Simulation summary

DFT-r2SCAN run on Cs2ZrF6 [P63mc] finished: total magnetic moment per atom = 0.0 μB per atom
DFT-r2SCAN run on rhombohedral BeLi2TeBr2 [R3m, no. 160] finished: crystal density = 3.55 g/cc, energy relative to competing phases = 50 meV per atom, cohesive energy = 3.25 eV atom⁻¹
DFT-HSE06 run on monoclinic barium strontium tungsten oxide Ba2SrWO6 [P21/c, no. 14] finished: calculated smallest valence-to-conduction band separation at the same k-point = 4.47 eV
DFT-r2SCAN run on rhombohedral Mg-Tl compound Mg5Tl [R32, no. 155] finished: crystal density = 3.97 g/cc, energy relative to competing phases = 17 meV per atom, cohesive energy = 1.79 eV atom⁻¹, N(E_F) = 0.35 per eV per atom
r2SCAN+U run on orthorhombic Co3O5B [Pbam, no. 55] finished: average volume per atom = 9 Å^3/atom; vs experiment: volume = 9.17 Å³/atom (diffraction)
DFT-r2SCAN run on MnBe4Zn [F-43m] finished: site magnetic moment (max.) = 3.29 Bohr magnetons, saturation magnetization = 0.65 T, absolute spin polarisation at the Fermi level = 12 %, min(E_non-FM) − E_FM = 54.4 meV per magnetic atom
an optimally tuned hybrid (PBE-based, with a spin-orbit correction) run on RbAgBi2Se4 [R-3m] finished: calculated smallest vertical gap minus fundamental gap at the optimally tuned hybrid level = 0.46 eV
HSEsol run on cubic lithium magnesium telluride Li2Mg3Te4 [P-43m, no. 215] finished: E_f = -1.0 eV atom⁻¹